Simulation summary

At the DSH level, RbLaO2 (R3m, rhombohedral) (lattice parameters set to CsLaO2 values) shows a calculated smallest direct gap of 6.020 eV.
According to DFT-LDA, ordered Si0.5Sn0.5 (P6_3mc, hexagonal) ((0001) in-plane biaxial strain of -1.5%, no out-of-plane cell relaxation) has a lowest optical phonon at the zone centre (negative if imaginary) of 36.98 cm⁻¹.
At the r²SCAN+rVV10 level, TiWCrC3 (P3m1, trigonal) shows a formation energy of -0.34 eV per atom.
According to r²SCAN, ordered In0.25Ga0.25Al0.5P0.75Sb0.25 (Cm, monoclinic) has a volume of 23.6 Å³ per atom.
According to r²SCAN, Zr2Si3C5 (I-4m2) has a density of 4.306 g/cm³, a mean distance to the nearest neighbour of 1.989 Å, a lattice constant a of 3.249 Å, a lattice constant c of 23.88 Å and a mean distance from the Zr site to its 4 nearest neighbours of 2.154 Å.
According to GGA-PBEsol, Cu2ZnGeSe2STe (P1, triclinic) has a formation energy of -0.30 eV per atom.
According to GGA-PBEsol, Lu2S2Te (Immm) has a mean electronic relative permittivity of 7.780 and a long-wavelength refractive index (mean over directions) of 2.789.
At the PET-MAD-S 1.6+D3(BJ) (machine-learned potential) level, layered lithium niobite (+2% strain applied along the [11-20] axis) shows a volume of 9.5 Å³ per atom. As measured, unstrained LiNbO2 (P63/mmc) has a volume of 9.66 Å³/atom (diffraction).
At the r²SCAN level, ordered Mg0.8Hg0.2S0.4Se0.6 (R3m, rhombohedral) shows a lowest optical phonon at the zone centre (negative if imaginary) of 22.60 cm⁻¹.
According to HSE, ordered Zr0.2Ti0.8C (I4/m, tetragonal) (lattice parameters set to TaTi4C5 values) has a density of states within about 0.2 eV of the Fermi level of 0.099 states/eV per atom.
According to SevenNet-l3i5 (machine-learned potential), Cr3Ru (Immm, orthorhombic) has a volume of 12.4 Å³ per atom.
According to vdW-DF2, CdPbAs2 (P-4m2, tetragonal) has a lowest optical phonon at the zone centre (negative if imaginary) of 31.46 cm⁻¹.
According to r²SCAN, ordered K0.2Na0.8Cl (R-3m, rhombohedral) (remark: without LO-TO splitting) has a highest zone-center phonon of 245 cm⁻¹.
At the GGA-PBEsol level, Zr4N (Pm-3m, cubic) shows a bulk modulus of 144 GPa.
According to HSE, CdPb2SeTe2 (I-4m2) has a formation energy of -0.39 eV per atom.
At the GGA-PBEsol level, ZnInSn (P4/nmm, tetragonal) (lattice parameters set to ZnInGa values) shows a density of states within about 0.2 eV of the Fermi level of 0.380 states/eV per atom.
According to AM05, Hf6Nb2VIn3 (Cmmm) has a calculated band gap of 0.00 eV.
At the r²SCAN level, RbScGeCl6 (P312) (-1.5% biaxial strain in the (10-10) plane) (remark: without LO-TO splitting) shows a highest zone-center phonon of 306 cm⁻¹.
According to GGA-PBEsol, Li2HgI4 (P-42m, tetragonal) has an elastic Debye temperature of 105.0 K.
According to r²SCAN, ZrNi6Al (P4/mmm) has a lattice constant a of 3.663 Å, a lattice constant c of 7.073 Å, a density of 8.230 g/cm³, a mean distance to the nearest neighbour of 2.500 Å, a shortest distance from Al to its first shell of neighbours of 2.469 Å and a longest distance from Al to its first shell of neighbours of 2.590 Å.
According to PBEsol+DMFT, PdNi2InSb (P3m1) has a largest lasting moment of a d shell in the paramagnet of 0.097 μB, a largest instantaneous moment of a d shell of 0.982 μB and a mass enhancement of the quasiparticles of 1.281.
At the HSE level, Nb4B2SnSe (P-6m2) shows a lowest optical phonon at the zone centre (negative if imaginary) of 92.81 cm⁻¹.
At the vdW-DF2 level, Hf2PtPd (Amm2, orthorhombic) shows a density of states within about 0.2 eV of the Fermi level of 0.577 states/eV per atom and a mean Fermi velocity of 3.623 10⁵ m/s.
At the GFN1-xTB (tight binding) level, In3Ga4P7 (R3m) shows a volume of 23.8 Å³ per atom.
At the SevenNet-0 (machine-learned potential) level, hexagonal WC (P-6m2) (+0.8% uniaxial strain along [0001]) shows a volume of 10.6 Å³ per atom. Experiment gives unstrained WC (P-6m2) a volume of 10.32 Å³/atom (diffraction).
At the r²SCAN+D3(BJ) level, TiZr2S3Se3 (P3m1, trigonal) shows a formation energy of -1.61 eV per atom.
At the r²SCAN level, Ta3Nb3As3Sb2P (C2, monoclinic) (pressurized to 6 GPa) (remark: without LO-TO splitting) shows a highest zone-center phonon of 369 cm⁻¹.
According to HSE, calcium zinc oxysulfide (P3m1, trigonal) has a lattice constant a of 3.724 Å, a lattice constant c of 5.804 Å, a density of 3.657 g/cm³, a mean distance to the nearest neighbour of 2.116 Å and a mean distance from Ca to its 3 nearest neighbours of 2.288 Å. Measurements on CaZnOS (hexagonal, P63mc) find a density of 3.66 g/cm³ (calculated from lattice parameters).
According to HSE, Hf2Ti2O (P-3m1, trigonal) (lattice parameters set to Hf2Zr2O values) has a density of states within about 0.2 eV of the Fermi level of 0.638 states/eV per atom.
At the GGA-PBEsol level, AlB2N3 (P3m1, trigonal) (+1% [11-20] uniaxial strain, lateral dimensions fixed) shows an energy relative to the unstrained cell of 1.213 meV/atom and a uniaxial stress, positive in tension of 5.372 GPa.
According to HSE, BeHg3S4 (I-42m) has a volume of 22.3 Å³ per atom.
At the GGA-PBEsol level, ZnSiPSb (Cc, monoclinic) (+0.75% (001) biaxial strain) shows a volume of 22.6 Å³ per atom.